DFT results

Crystal, Space group, Case, Theory, Remark, Ionization potential (IP) [eV], experiment
Ag2SnSTe2(100), "Cmc21, no. 36", thickness t = 19.9 Å, r2SCAN+D3(BJ), -, 5.1, -
RbIrTe2(11-20), "R-3m, no. 166", thickness t = 8.2 Å, TASK, -, 3.1, -
KHBr2(11-20), "P63/mmc, no. 194", thickness t = 10.2 Å, r2SCAN+rVV10, -, 6.7, -
ZrSnO4, I-4m2, "(100) surface, 9.9 Å film", PBEsol, -, 6.6, -
Ba3In2As4(010), "C2/m, no. 12", thickness t = 8.8 Å, PBEsol, -, 3.8, -
marshite (CuI), -, "(110)-oriented surface, thickness t = 12.6 Å", PBEsol, -, 4.6, CuI (F-43m): ionisation energy 5.2 eV
MgZn2WN4(100), "I-42m, no. 121", thickness t = 7.0 Å, N12, -, 5.5, -
Ba4SSe3, R-3m, "(11-20) surface, 9.2 Å film", SOGGA, -, 3.9, -
RbAgF2, R-3m, "(10-10) surface, 7.1 Å film", HSE06, -, 6.2, -
barite (BaSO4), -, "(001)-oriented surface, thickness t = 10.7 Å", PBEsol, -, 6.7, -
InAl3Sb4(010), "Cm, no. 8", thickness t = 11.1 Å, HSE06, -, 5.2, -
cubic CsK2Sb(110), -, thickness t = 12.1 Å, LAK, -, 2.7, "CsK2Sb (Fm-3m): ionisation energy 1.9 eV (film, photoemission threshold)"
ZrS2I2, "P-1, no. 2", "2D form, 3-layer", HSE06+D3, -, 6.6, -
CsK2At3(10-10), "P-3m1, no. 164", thickness t = 9.0 Å, r²SCAN, -, 4.7, -
Pb3SnS3Se, R3m, "(11-20) surface, 8.4 Å film", LDA, -, 4.7, -
Rb2CdZn2S4(010), "C2/m, no. 12", thickness t = 5.8 Å, HSE06, -, 4.2, -
Sn4PtS5Se5, "Cm, no. 8", "2D form, 2-layer", optB88-vdW, doubtful, 6.1, -
Li6AsSb(11-20), "P-6m2, no. 187", thickness t = 6.7 Å, BLYP, -, 3.6, -
Ca4PbTe5(100), "I4/mmm, no. 139", thickness t = 9.0 Å, r²SCAN, -, 4.7, -
BaThSb2(11-20), "R-3m, no. 166", thickness t = 11.5 Å, r²SCAN, -, 3.5, -
Zr4S7Se, Cm, "sheet, 2 layers", r²SCAN, -, 6.6, -
CuBiO3, -, "(001) film, about 13 Å thick (on the ordered crystal's own axes), with As for the outermost Bi", HSE06, -, 7.1, -
CuPbAsO4(010), "P-1, no. 2", thickness t = 11.4 Å, WC, -, 5.6, -
HfWO4(110), "I41md, no. 109", thickness t = 7.2 Å, r2SCAN+D3(BJ)-ATM, -, 4.2, -